Crystal; Space group; Case; Theory; Remark; Result; measured
trigonal ZnCd2S2Te; P3m1; uniaxial strain ε = -1.5% along [1-100]; r2SCAN; -; "unit-cell parameter a 4.144 Å; unit cell dimension c 10.50 Å; ρ_calc 5.069 g/cm3; mean NN distance 2.522 Å; shortest S nearest-neighbour distance 2.460 Å; maximum first-shell bond length around sulfur 2.556 Å"; -
Ir2CoAl4; P4/mmm; on the lattice of Cu2CoAl4; PBEsol; -; bulk modulus 223 GPa; -
hexagonal zirconium ditelluride; P6_3mc; -; rev-vdW-DF2; -; bulk modulus 27 GPa; -
trigonal TiNb2Ba3O9; P-3m1; -; PBEsol; -; lowest optical phonon frequency at Γ (imaginary shown as negative) 103.7 cm^-1; -
monoclinic C5H4O3; P2_1/c; -; r2SCAN+D3(BJ); -; hole conductivity effective mass (directional harmonic mean) 8.758 m0; -
rhombohedral rubidium lead trichloride; R-3; -0.8% isotropic strain within the (11-20) plane; r2SCAN; -; calculated lowest direct band-gap energy E_dir 4.202 eV; -
trigonal Zn2MgSeTe2; P3m1; -; r2SCAN; -; hole conductivity effective mass (directional harmonic mean) 0.322 m0; -
hexagonal AcCsTe2; P6_3/mmc; -; HSE06; -; "elastic tensor component C33 38.26 GPa; elastic tensor component C44 13.26 GPa; Voigt-Reuss-Hill Poisson ratio ν_VRH 0.267; vL (polycrystal) 2.717 km/s; polycrystalline transverse sound velocity 1.531 km/s; ΘD (elastic) 141.2 K"; -
Hf3RuCo2; P-3m1; -; PBEsol; -; net spin moment 0.3 μB/atom; -
rhombohedral TaRb3SeTe3; R3m; -; rSCAN; -; calculated Eg 1.7 eV; -
orthorhombic Ca3SiO; Pnma; under 1.5 GPa pressure; HSE06; -; calculated lowest direct band-gap energy E_dir 0.599 eV; Ca3SiO (Pnma) at ambient pressure: band gap = 0.87 eV (powder, diffuse reflectance)
cubic AlNi4W; F-43m; -; MACE-MPA-0 (machine-learned potential); -; bulk modulus 214 GPa; -
Nb2NiAs; P21/m; -; PBEsol; -; bulk modulus 211 GPa; -
monoclinic Ga2ZnCu2S5; Cm; using the Cu2ZnIn2S5 cell parameters; HSE06; -; calculated lowest direct band-gap energy E_dir 1.305 eV; -
cubic Rh3SmB; Pm-3m; -; PBEsol+DMFT; -; "largest paramagnetic-state d-shell local moment at long times 0.106 μ_B; largest instantaneous d-shell magnetic moment 1.223 μ_B; quasiparticle mass renormalization 1.186"; -
tetragonal Mg2NaCsP2; P4mm; -; PBEsol; -; electron band mass 0.19 m0; -
orthorhombic C4H6I2N2Zn; Cmcm; under 2 GPa pressure; LDA; -; calculated Eg 3.6 eV; -
monoclinic Al5CuNi2; P2; -; r2SCAN; -; mean bond length between the Cu site and its 12 nearest neighbours 2.639 Å; -
monoclinic BiSbSeTe2; C2; -; AM05; doubtful: it includes the strain energy of another functional's geometry; formation energy -0.1 eV per atom; -
tetragonal NiCoCaSi2; P4_2/mmc; -; LDA; doubtful: it includes the strain energy of another functional's geometry; total energy with respect to the I-4m2-ordered phase -2.055 meV/atom; -
SrSnO3; R-3; -; PBEsol; -; "ρ_calc 5.748 g/cm3; mean NN distance 2.145 Å; unit-cell parameter a 5.620 Å; unit cell dimension c 16.12 Å; mean bond length between the Sr site and its 6 nearest neighbours 2.520 Å"; SrSnO3 (perovskite, Pnma): density = 6.434 g/cm³ (from unit-cell volume)
zinc-blende MgSe; F-43m; -; PET-OMat-S (machine-learned potential); -; volume per atom 27 Å³ per atom; -
Sc4ZrAu; P4/mmm; -; PET-OMat-S (machine-learned potential); -; formation energy -0.2 eV per atom; -
trigonal MgCd5Se4Te2; P3m1; -; PET-OMat-S+D3(BJ) (machine-learned potential); -; "elastic tensor component C44 11.60 GPa; Voigt-Reuss-Hill Poisson ratio ν_VRH 0.367; vL (polycrystal) 3.446 km/s; polycrystalline transverse sound velocity 1.577 km/s; ΘD (elastic) 170.1 K"; -
orthorhombic BiAg3Se4; Amm2; -; r2SCAN; -; "ρ_calc 6.735 g/cm3; mean NN distance 2.638 Å"; -
L12 Ni3Co; Pm-3m; -; r2SCAN+rVV10; doubtful: it includes the strain energy of another functional's geometry; formation energy 0.0 eV per atom; -
trigonal Zn5MgS4Se2; P3m1; under 1 GPa pressure; PBEsol; -; calculated lowest direct band-gap energy E_dir 1.619 eV; -
tetragonal Ga2CuPt2MnTi2; P-4m2; -; PBEsol; -; "elastic tensor component C33 215.6 GPa; elastic tensor component C44 95.43 GPa; Voigt-Reuss-Hill Poisson ratio ν_VRH 0.364; vL (polycrystal) 4.926 km/s; polycrystalline transverse sound velocity 2.280 km/s; ΘD (elastic) 318.7 K"; -
tetragonal W2Ca3N6; I4/mmm; +2% isotropic strain within the (001) plane; r2SCAN; -; out-of-plane strain ε⊥ for the (001) orientation -1.342 %; -
monoclinic niobium diphosphide; C2/m; (010) in-plane biaxial strain of -3%, no out-of-plane cell relaxation; HSE06; -; "E(ε) − E(0) 46.91 meV/atom; average in-plane normal stress (+ tensile, − compressive) -16.26 GPa"; -
rhombohedral CuCo3TaTi; R3m; -; r2SCAN; -; D(E) averaged from about 0.2 eV below to about 0.2 eV above EF 1.132 states/eV per atom; -
Fe3Pd4; C2/m; -; LDA; doubtful: it includes the strain energy of another functional's geometry; formation energy 0.1 eV per atom; -